First-principles data

crystal, symmetry, system, method, remark, result, measured
BaSrLaAlO5, "Ima2, no. 46", -, HSE, -, calculated smallest direct gap 5.57 eV; crystallographic density Dx 5.81 g/cm3; energy relative to the most stable decomposition products -8 meV atom⁻¹, -
ZrZnAsN, Pmmn, -, r²SCAN, -, bulk modulus B0 112 GPa, -
Pd2ZnPb2, "Cmce, no. 64", -, r2SCAN+rVV10, -, formation energy per atom -0.27 eV per atom, -
AlWO4, "C2/m, no. 12", -, r²SCAN, -, V/N 9.9 Å³ per atom, volume = 9.78 Å³/atom (diffraction)
ZnSnGeO5, "Pnnm, no. 58", -, "the study of doping limits (r2SCAN, against HSE06's band edges)", -, p-type doping limit above the VBM 1.29 eV; CBM energy minus n-type Fermi-level pinning energy -0.69 eV, -
Nd2CoO4, I4/mmm, (103) surface, r²SCAN, 4f levels left out, VBM depth below vacuum 4.76 eV, -
K3SiPo3, "C2/c, no. 15", -, r2SCAN+rVV10, -, magnetic moment per atom 0.00 μB/atom, -
MgIr2Be2, "P4/mbm, no. 127", -, r²SCAN, -, crystallographic density Dx 12.07 g/cm3; energy relative to the most stable decomposition products -55 meV atom⁻¹; crystal binding energy relative to isolated atoms 5.29 eV per atom; total density of states (TDOS) at EF 0.19 per eV per atom, -
La3GeSe2, Immm, (010) surface, r²SCAN, -, surface energy γ 0.62 J m-2, -
OsBeSi, "Pnma, no. 62", -, r²SCAN, -, calculated bandgap 0.00 eV, -
TiMoC2, "P63/mmc, no. 194", dilute limit of Cu doping, r²SCAN, -, ΔH_sol(Cu) 3.59 eV; enthalpy of dissolution per Cu atom at saturation 3.59 eV; Cu solute misfit volume ΔV -0.4 Å³; heat of solution at saturation minus that from the element 0.00 eV, -
SrC2-II, C2/c, -, "derived from HSE06, and from the study of self-trapping (r2SCAN+rVV10, with the carrier's self-interaction removed), with any spin-orbit correction", -, calculated Eg (incl. any SOC shift) − STH level depth 2.19 eV, -